First-principles data

tetragonal CaH8Sr3 [I4/mmm] | r2SCAN+D3(BJ)-ATM | volume: 15.6 Å³/atom
tetragonal Ni2PdPt [P4/mmm] | optB88-vdW | formation energy: -0.03 eV/atom
tetragonal BiIn [P4/nmm] | HSE06+D3(BJ) | lowest optical phonon at the zone centre (negative if imaginary): 47.72 cm⁻¹
cubic Cd4GeO8Si [F-43m] | PBEsol | elastic constant C44: 50.03 GPa | Poisson's ratio (Hill average): 0.361 | longitudinal speed of sound in a polycrystal: 5.855 km/s | transverse speed of sound in a polycrystal: 2.730 km/s | elastic Debye temperature: 398.8 K
BaBe2PAs [I4mm] | TM | volume: 18.4 Å³/atom
corundum-type V2O3 [R-3c], -2.4% biaxial strain in the (10-10) plane | PBEsol (remark: doubtful) | energy relative to the unstrained cell: 13.51 meV/atom | mean in-plane stress, positive in tension: -9.045 GPa
tetragonal BaGeIr [P4/nmm], +3% biaxial strain in the (001) plane, other dimensions held | SevenNet-0 (machine-learned potential) | energy relative to the unstrained cell: 6.118 meV/atom | mean in-plane stress, positive in tension: 1.162 GPa
CdSnPSb [I212121] | vdW-DF-C09 (remark: doubtful: it includes the strain energy of another functional's geometry) | formation energy: 0.05 eV/atom
monoclinic BrI3O4Y4 [Cm] | rVV10 | volume: 23.4 Å³/atom
orthorhombic PdPtRhZr [Pmmm] | r2SCAN+SOC | calculated band gap: 0.00 eV
orthorhombic O3ScY [Pnma] | WC (remark: doubtful: it includes the strain energy of another functional's geometry) | formation energy: -3.63 eV/atom
gamma′-AlPt3, -3.6% biaxial strain in the (001) plane | HSE06 | volume: 14.1 Å³/atom
monoclinic C3Mg2 [C2/m], +3% biaxial strain in the (100) plane | r2SCAN | lowest optical phonon at the zone centre (negative if imaginary): 201.9 cm⁻¹
ZrTa2TiSi2 [Cm] | r2SCAN | density of states within about 0.2 eV of the Fermi level: 0.553 states/eV per atom | resistivity times mean free path, ρλ (mean over directions): 13.88 10⁻¹⁶ Ω m²
trigonal PbSe6Si2Sn [P312] | r2SCAN (remark: doubtful: it includes the strain energy of another functional's geometry) | formation energy: -0.49 eV/atom
Heusler InPd2Ti | rVV10 | elastic constant C44: 61.38 GPa | Poisson's ratio (Hill average): 0.403
tetragonal Cd4SSe2Te [P4/mmm] | SevenNet-l3i5 (machine-learned potential) | elastic constant C44: 23.48 GPa | Poisson's ratio (Hill average): 0.316 | longitudinal speed of sound in a polycrystal: 3.774 km/s | transverse speed of sound in a polycrystal: 1.959 km/s | elastic Debye temperature: 224.9 K
Hf2Ti2CN3 [P-3m1] | PBEsol | bulk modulus: 267 GPa
SrAl2O4 [Pnma] | SevenNet-0 (machine-learned potential) | volume: 10.5 Å³/atom [experimental value: SrAl2O4 (P21): volume = 13.71 Å³/atom (diffraction)]
tetragonal Cu2SrTe2 [I4/mmm], +1.2% uniaxial strain along [100] | PET-MAD-S 1.6+D3(BJ) (machine-learned potential) | energy relative to the unstrained cell: 1.047 meV/atom | uniaxial stress, positive in tension: 1.162 GPa
tetragonal AlHg2NaS4 [I-42m] | OFR2 | hole mass (harmonic mean over directions): 0.652 m_e
cubic AlBa2NbO6 [Fm-3m] | r2SCAN (remark: doubtful) | hole mass (harmonic mean over directions): 1.238 m_e
ZnBeSi2As4 [I-4] | r2SCAN+rVV10 | volume: 20.0 Å³/atom
tetragonal Ni2Si2V [I4/mmm] | WC | magnetic moment: 0.17 μB/atom
monoclinic InN6ScW2 [Pm], -1% biaxial strain in the (100) plane | HSE06 | lattice constant a: 5.378 Å | lattice constant b: 3.459 Å | lattice constant c: 7.862 Å | density: 7.263 g/cm³ | mean distance to the nearest neighbour: 1.904 Å | shortest distance from In to its first shell of neighbours: 2.129 Å
orthorhombic CaIrRh [Imma], on the lattice of SrIrRh | WC | density of states within about 0.2 eV of the Fermi level: 1.070 states/eV per atom
tetragonal AlGa2MgSr [I-4m2] | r2SCAN | calculated band gap: 0.00 eV
hexagonal Ga2PtRhTi2 [P-6m2], +1.6% biaxial strain in the (0001) plane | SevenNet-l3i5 (machine-learned potential) (remark: without LO-TO splitting) | highest zone-center phonon: 219 cm-1
monoclinic Ga2InMg2Ru [C2/m] | PBEsol | volume: 17.8 Å³/atom
cubic Al4N3P [P-43m] | r2SCAN | lowest optical phonon at the zone centre (negative if imaginary): 255.4 cm⁻¹ | mean lattice thermal conductivity at 300 K: 73.11 W/(m K) | mean lattice thermal conductivity at 300 K with a single isotope of each element: 73.13 W/(m K)
cubic CoCu7 [Fm-3m] | r2SCAN (remark: not the ground state) | magnetic moment: 0.23 μB/atom
BeMgCd2Te4 [P-42m], +1.6% biaxial strain in the (001) plane | GLLB-SC | calculated smallest direct gap: 2.520 eV